1. ZnBi2Te (R3m): rev-vdW-DF2 lowest optical phonon at the zone centre (negative if imaginary) 23.07 cm⁻¹
2. HfSn2SSe5 (P3m1), under uniaxial strain of +1.5% in the [1-100] direction: rev-vdW-DF2 mean electron effective mass 0.41 m_e
3. LaDyCu2Si2 (P-3m1): HSE06 calculated band gap 0.0 eV
4. NaCrTe2 (R-3m): LDA calculated band gap 0.0 eV
5. Cu2Se (Pn-3m): r²SCAN volume 23 Å³/atom; vs experiment: Cu2Se (F-43m): volume = 16.60 Å³/atom (diffraction)
6. CrP (I41md), at the lattice parameters of VP: r²SCAN mean Fermi velocity 1.785 10⁵ m/s, largest spin moment on one atom 1.406 μB
7. Co3Ni5 (Pmm2): optB88-vdW net magnetic moment 1.0 μB/atom
8. SnPb2STe2 (P-3m1): r²SCAN density 7.296 g/cm³, mean distance to the nearest neighbour 3.099 Å, lattice constant a 4.452 Å, lattice constant c 10.88 Å, mean distance from the Pb site to its 6 nearest neighbours 3.137 Å